Within Stillinger-Weber (force field), trigonal CdHgSTe (space group #156) (-1% equibiaxial strain in (0001)) is found to have an atomic volume of 28.8 Å³/atom.

PdAu3 (space group I4/mmm) (-0.75% uniaxial strain along [001]) was studied in PBEsol, where its atomic volume equals 16.3 Å³/atom.

In experiments on Rb2Se (Fm-3m), the volume is 42.97 Å³/atom (diffraction). Within LDA, antifluorite Rb2Se (space group Fm-3m) is found to have an atomic volume of 39.3 Å³/atom.

Cd2HgF6 (space group Immm) (-1% biaxial strain in the (100) plane) was studied in SevenNet-l3i5 (machine-learned potential), where its atomic volume equals 14.1 Å³/atom.

Within rVV10, tetragonal SnCdO2 (space group #99) is found to have an atomic volume of 18.0 Å³/atom.

tetragonal AuBi3 (space group #123) (pressurized to 2 GPa) was studied in SevenNet-0 (machine-learned potential), where its atomic volume equals 31.0 Å³/atom.

In experiments on RbI (Fm-3m) at ambient pressure, the volume is 49.21 Å³/atom (diffraction). Within MS2, B1 rubidium iodide (pressurized to 1 GPa) is found to have an atomic volume of 47.3 Å³/atom.

Within vdW-DF-cx, rhombohedral In2PSb (space group #160) (+0.75% [0001] uniaxial strain) is found to have an atomic volume of 30.7 Å³/atom.

MgCdGeSiO6 (space group R3) was studied in PBEsol, where its atomic volume equals 10.1 Å³/atom.

Experiment gives unstrained LiNbO3 (R3c) a volume of 10.62 Å³/atom (300 K, diffraction). Within PET-OMAD-S (machine-learned potential), LiNbO3 (space group P21/c) (-1.5% uniaxial strain along [100]) is found to have an atomic volume of 11.9 Å³/atom.

In experiments on unstrained PbBr2 (Pnma), the volume is 30.34 Å³/atom (diffraction). orthorhombic lead bromide (space group #64) (+2% equibiaxial strain in (001)) was studied in rev-vdW-DF2, where its atomic volume equals 36.8 Å³/atom.

Within PET-OMAD-S (machine-learned potential), In2GaAl2As5 (space group Cm) is found to have an atomic volume of 24.9 Å³/atom.

Within MACE-MPA-0 (machine-learned potential), orthorhombic Ba2TiSnO6 (space group #25) is found to have an atomic volume of 14.0 Å³/atom.

GeSi2N4 (space group Pm) (-0.8% uniaxial strain along [001]) was studied in GFN1-xTB (tight binding), where its atomic volume equals 11.8 Å³/atom.

Within MACE-MPA-0 (machine-learned potential), hexagonal RhCo (space group #187) (+1% equibiaxial strain in (11-20)) is found to have an atomic volume of 13.1 Å³/atom.

Within PBEsol, hexagonal Ni4GeSi (space group #187) is found to have an atomic volume of 11.0 Å³/atom.